Calculated properties

## rhombohedral SrAsH in R3m, +1.5% biaxial strain in the (0001) plane
PBEsol+D3 results
theoretical band gap: 0.5 eV

## tetragonal perovskite SrRuO3 in I4/mcm, at 3 GPa
BEEF-vdW results
net magnetic moment μ: 0.4 μB per atom
measured: SrRuO3 (orthorhombic perovskite, Pnma) at ambient pressure: saturation moment per atom = 0.32 μB (single crystal, magnetization)

## monoclinic BeCdHgTe3 in Cm
DFT (PBEsol) results
cell volume per atom: 30 A^3/atom

## cubic NbIrCuAl in P-43m
DFT-LDA results
remark: doubtful: it includes the strain energy of another functional's geometry
relative energy vs. F-43m ordering: 102.8 meV per atom

## C29H23OP in Cc, at 1 GPa
optB88-vdW results
theoretical smallest direct gap: 3.415 eV

## tetragonal MoNbCo2Si4 in P-4m2
DFT (PBEsol) results
remark: without LO-TO splitting
top zone-centre optical mode: 457 cm⁻¹

## monoclinic VRe in P21/m, +4.5% shear strain between [010] and [100]
HSE06 hybrid DFT results
theoretical band gap: 0.0 eV

## monoclinic ordered Rb2Cd0.5Zn0.5Sn in C2/m
HSE06 hybrid DFT results
theoretical band gap: 0.7 eV

## triclinic C3H3N3S3 in P-1, at 2 GPa
CHGNet 0.3.0+D3(BJ) (machine-learned potential) results
remark: doubtful: it relaxed to a cell whose proportions differ from the given one's by over 8%
softest optical mode frequency at q = 0 (negative if unstable): 12.41 cm⁻¹

## monoclinic K2Mn2STeSe in Cm
r2SCAN meta-GGA results
remark: doubtful: it includes the strain energy of another functional's geometry
E_form: -1.1 eV/atom

## trigonal ordered Mg2Sn0.5Si0.5O4 in P3m1, -1% uniaxial strain along [1-100]
HSE06 hybrid DFT results
theoretical smallest direct gap: 4.798 eV

## MnPt2Co3 in C2/m, -0.75% uniaxial strain along [010]
DFT (PBEsol) results
density of electronic states g(E) within roughly 0.2 eV on either side of the Fermi level: 1.532 states/eV per atom
spin polarization near the Fermi level: -23.73 %
largest local magnetic moment (spin contribution): 2.879 μB
strain energy E_s: 0.268 meV per atom
σ_uniaxial (tensile > 0): -1.071 GPa

## CdCN2 in R-3m, -1.6% biaxial strain in the (0001) plane
vdW-DF3-opt1 results
strain energy E_s: 2.955 meV per atom
mean in-plane stress (negative in compression): -2.189 GPa

## monoclinic In5BAs6 in Pm, +1% biaxial strain in the (001) plane
PET-OMAD-S (machine-learned potential) results
strain energy E_s: 1.680 meV per atom
mean in-plane stress (negative in compression): 1.092 GPa

## monoclinic TeBr in C2/m
r²SCAN+D3(BJ) results
shortest center-to-vertex distance in the Br coordination polyhedron: 2.569 Å
maximum first-shell bond length around bromine: 2.937 Å

## PbGe3SSe3 in Cm, -2.25% uniaxial strain along [010]
r²SCAN+rVV10 results
strain energy E_s: 2.196 meV per atom
σ_uniaxial (tensile > 0): -1.272 GPa